First-principles data

PBE gives AlCmO₃ in R3̄c (compare: elements) a volume in PBE of 10.83 Å³ per atom, a formation energy in PBE of -3.104 eV per atom and a largest moment on an atom in PBE of 6.35 μB.
r2SCAN predicts that CoSiSe in P21/c has a formation energy of -0.24 eV per atom.
optB86b-vdW predicts that HSi₂O₃Cl in R3 has an exfoliation energy of 12.0 meV/Å².
G0W0 from r²SCAN, before the exciton predicts that KLiZnS2 in I-4m2 has a theoretical band gap by G0W0, before the exciton of 4.42 eV.
r2SCAN gives Na2Pd3Tl in P6/mmm a density of 7.26 g/cm³, an energy above competing phases of -5 meV/atom and a states at Fermi level of 0.30 per eV per atom.
r2SCAN gives Be₄YNaN₄ in I4/mcm a volume of 10.6 Å³ per atom.
HSE06 gives perovskite CuKF₃ in I4/mcm a band gap by HSE06 of 4.43 eV.
optB86b-vdW predicts that Pb₂BrF₃ in Pmn2₁ has a net magnetic moment of 0.00 μB per atom.
r²SCANh predicts that Bi₂S₃ in P3̄m1 has a theoretical band gap of 1.66 eV. As measured, Bi2S3 (orthorhombic, Pnma) has a band gap of 1.3 eV.
PBE predicts that Al₃Li₂B₁₀ in Cmmm has a formation energy of -0.14 eV per atom.
r²SCAN+U gives CsCrF6 in R-3 a density of 3.70 g/cm³ and an energy above competing phases of -65 meV/atom.
r2SCAN predicts that NiUGe in Pnma has a volume of 17.9 Å³ per atom.
r2SCAN predicts that CrN in P6₃/mmc has a formation energy of -0.84 eV per atom. In the lab, CrN (Fm-3m) shows a formation enthalpy of -123.1 kJ/mol (298 K).
HSE06 predicts that BiBaO₂I in C2/m has a theoretical least direct gap of 4.35 eV.
PBEsol+DMFT at 600 K, paramagnetic gives MoF₃ in R3̄c (double counting: following, kelvin: 600) a paramagnet's gap by DMFT of 3.5 eV, a paramagnet's largest lasting local moment along one axis by DMFT of 2.9 μB and a largest instantaneous local moment along one axis by DMFT of 2.97 μB.
PBE predicts that Ga₂NiY in Cmcm has a density of 6.82 g/cm³, an energy above competing phases of -40 meV/atom, a cohesive energy of 4.21 eV/atom and a states at Fermi level of 0.41 per eV per atom.
HSE06 predicts that ZrBaS₃ in Cmc2₁ has a theoretical least direct gap of 0.76 eV. In the lab, ZrBaS3 (distorted perovskite, Pnma) shows a band gap of 1.81 eV (ceramic, 300 K, photoluminescence).
r²SCAN+U+rVV10 predicts that Mo₂VTiO₆ in R3 has a volume of 11.1 Å³ per atom.
r²SCAN+rVV10 predicts that Bi₂AuRb₅ in R3̄m has a volume of 41.6 Å³ per atom.
r2SCAN predicts that NbIn₂S₂ in R3m has a net magnetic moment of 0.00 μB per atom.
PBEsol+DMFT at 600 K gives MnCaSi in P4/nmm (double counting: following, kelvin: 600) a magnetic ions' share of the states at the poorer edge of the gap by DMFT, taken as 0 if there is no gap or a wide band sets it of 0.0 %.
r²SCAN+rVV10 predicts that Ti₂BiKO₆ in R3 has a density of 6.00 g/cm³, an energy above competing phases of 11 meV/atom and a cohesive energy of 5.75 eV/atom. When K0.5Bi0.5TiO3 (alloy, tetragonal, P4mm) is measured, the density is 5.77 g/cm³ (ceramic, 298 K, X-ray density, powder XRD Rietveld).
r2SCAN gives Rh₃ScC in Pm3̄m a volume of 13.5 Å³ per atom.
r2SCAN gives BaCoS2 in Pmmn a largest atomic moment of 2.14 μB, a magnetisation of 0.00 T and a lead of parallel spins over the best other order of -107 meV per magnetic atom. Experimentally, BaCoS2 (P4/nmm) has an ordered moment of 3 μB (for Co, roughly, by neutron diffraction, on a powder).